DFT results

tetragonal B1 S4 Tb5 in I4/m by r2SCAN+rVV10 -> volume 21 Å^3/atom
Zr8O2N3 in R-3m by DFT (r2SCAN) -> volume 15 Å^3/atom
rhombohedral Sb1 Si1 Te3 in R-3 by r2SCAN+D4 -> volume 33 Å^3/atom
tetragonal Cu1 P2 Sm1 in I4/mmm by DFT (r2SCAN) -> volume 18 Å^3/atom [experimental value: volume 17.90 Å³/atom (diffraction)]